Na3BO3 (space group #189) | r2SCAN meta-GGA | volume 11.1 A^3/atom; vs expt.: Na3BO3 (P21/c): volume 12.18 Å³/atom (diffraction)